First-principles data

formula, space group, case, theory, remark, result, experiment
rhombohedral PtAuTe₂, "R3m, No. 160", spin-orbit: if heavy, "the Boltzmann equation for a metal (on r2SCAN's electron-phonon coupling, with PBEsol's spin-orbit correction)", -, "ρph(300 K) from r2SCAN with any SOC correction 16.69 μΩ·cm; electron-phonon resistivity at 300 K along the direction of highest conductivity 13.83 μΩ·cm; electrical resistivity anisotropy ratio (max/min) 2.06; r2SCAN electron mean free path at 300 K, including any spin-orbit correction 11.2 nm; electron Drude lifetime τD at T = 300 K from r2SCAN, with spin–orbit correction if any 14.5 fs; r2SCAN square-wire resistivity ρ (w = 8 nm, T = 300 K, any SOC correction included) 31.8 μΩ·cm", -
orthorhombic LaBe₂B₂O₆F, "Pmn2₁, No. 31", -, r2SCAN+rVV10, -, formation energy from the elements -3.16 eV/atom, -
orthorhombic Re₂MnCuSi₅, "Imm2, No. 44", -, r2SCAN, -, magnetization M 0.00 μ_B/atom, -
rock-salt CaTe (100), "Fm-3m, No. 225", -, r2SCAN, -, ionisation energy 4.87 eV, -
rhombohedral Tl₂CaTe₂, "R-3m, No. 166", temperature: 300, Boltzmann equation in r2SCAN+rVV10, -, "average lattice thermal conductivity at 300 K (r2SCAN+rVV10) 1.15 W/mK; worst-direction phonon thermal conductivity kph at 300 K (Boltzmann transport, r2SCAN) 1.09 W/mK; κL,max/κL,min at 300 K (r2SCAN, BTE) 1.09; mean phonon Γ/ω at 300 K (r2SCAN BTE) 3.60 %; fraction of the phonon thermal conductivity carried by interband tunneling at 300 K (r2SCAN BTE) 9.00 %", -
rhombohedral Sc₃S₄, "R-3m, No. 166", -, r2SCAN, -, spin polarization of the current (negative for minority spin) 0.00 %; minimum plasma energy ħω_p over all directions 0.35 eV; free-carrier plasma frequency along the direction where it is highest 3.06 eV; resistivity–mean free path product 33.8 10⁻¹⁶ Ω m²; ρ0λ along the optimal transport axis 22.7 10⁻¹⁶ Ω m²; root-mean-square Fermi speed ⟨v_F²⟩^(1/2) 4.26 10⁵ m/s, -
tetragonal K₂Al₄SnTe₈, "P4, No. 75", -, HSE06, -, computed bandgap 2.18 eV, -
hexagonal LaZnSi, "P-6m2, No. 187", -, isotropic Eliashberg theory in r2SCAN, -, "superconducting critical temperature Tc (isotropic Migdal–Eliashberg, r2SCAN) 2.3 K", -
1T-PtS₂, -, carriers: electrons, "a thermal average over PBEsol's bands (fitted to HSE06's, with spin-orbit coupling)", -, "m*_cond (electrons, HSE06 bands) 0.380 m_0", -
orthorhombic Y₄Mg₃Ag₁₀, "Cmce, No. 64", -, r2SCAN, -, magnetization M 0.00 μ_B/atom, -
La4Sn2O, I4/mmm, -, r2SCAN, -, shear modulus 30 GPa; E 78 GPa, -
LaScNi2Bi2, P-4m2, "temperature: 300, bands: hse06, doping: 20", "Boltzmann transport in two models of scattering (r2SCAN's bands fitted to HSE06's, with spin-orbit coupling)", -, two-signed S(300 K) 0.0 uV/K, -
orthorhombic La₃InPo₆, "Cmc2₁, No. 36", "temperature: 900, bands: hse06, carriers: holes, doping: 19", "AMSET without the carriers' screening of phonons (r2SCAN's bands fitted to HSE06's, with spin-orbit coupling)", -, "μp at 900 K from AMSET 15 cm² V⁻¹ s⁻¹; hole drift mobility along the second-best axis at T = 900 K from AMSET 10 cm² V⁻¹ s⁻¹; Fröhlich scattering fraction for holes in the impurity-free crystal at 900 K 95 %; intrinsic hole–polar-phonon scattering rate at 900 K 182.7 per ps; μp from AMSET at 900 K and 10¹⁹ holes/cm³ 14 cm² V⁻¹ s⁻¹; σ (p = 10¹⁹ cm⁻³, 900 K, AMSET) 26 S/cm", -
rhombohedral Cs₄BeSb₂, "R-3m, No. 166", -, r2SCAN+rVV10, -, magnetization M 0.00 μ_B/atom, -
cubic Cs₃Bi, "Fm-3m, No. 225", "temperature: 300, bands: hse06, carriers: electrons, doping: 19", perturbation theory (r2SCAN), -, optical dielectric constant (AMSET input) 7.1, -
monoclinic Ni₁₁O₁₈, "C2/m, No. 12", temperature: 300, Boltzmann equation in r2SCAN+U, -, mode-averaged phonon linewidth normalized by frequency at 300 K in r2SCAN with a Hubbard U correction 0.6 %; κC/(κP + κC) at T = 300 K (r2SCAN+U phonon BTE) 2.02 %, -
orthorhombic KBiTi₂O₆, "Pma2, No. 28", -, MS2, -, crystallographic density Dx 5.87 g cm⁻³, "K0.5Bi0.5TiO3 (alloy, tetragonal, P4mm): density = 5.77 g/cm³ (ceramic, 298 K, X-ray density, powder XRD Rietveld)"
tetragonal V₂Ga₅, "P4/mbm, No. 127", -, r2SCAN, -, formation energy from the elements -0.30 eV/atom, "formation enthalpy = -116 kJ/mol (powder, 298 K, direct synthesis calorimetry)"
monoclinic Ti₃Ru₂OsP₃, "Cm, No. 8", -, r2SCAN+rVV10, -, crystallographic density Dx 8.56 g cm⁻³; energy relative to the most stable decomposition products 10 meV/atom; cohesive energy 6.32 eV/atom; density of states at the Fermi level 0.47 per eV per atom, -
rhombohedral Li₂MgF₄, "R-3m, No. 166", -, rev-vdW-DF2, -, crystallographic density Dx 2.63 g cm⁻³; energy relative to the most stable decomposition products 75 meV/atom, -
orthorhombic RhPtSb, "Pnma, No. 62", -, r2SCAN+rVV10, -, bulk modulus K 182 GPa, -
Pb3MoO6, P21/m, (001) surface, r2SCAN, -, ionisation energy 6.94 eV, -
rhombohedral Ni₂O₃, "R-3, No. 148", -, r2SCAN+U, -, energy advantage of parallel spin alignment over the best alternative arrangement 4 meV per magnetic atom, -
orthorhombic MgNiMnF₆, "Pmn2₁, No. 31", -, r2SCAN+U, the magnetic order is undecided, highest magnetic moment on any atom 4.25 μB; spontaneous magnetization 0.33 T; energy advantage of parallel spin alignment over the best alternative arrangement -15 meV per magnetic atom, -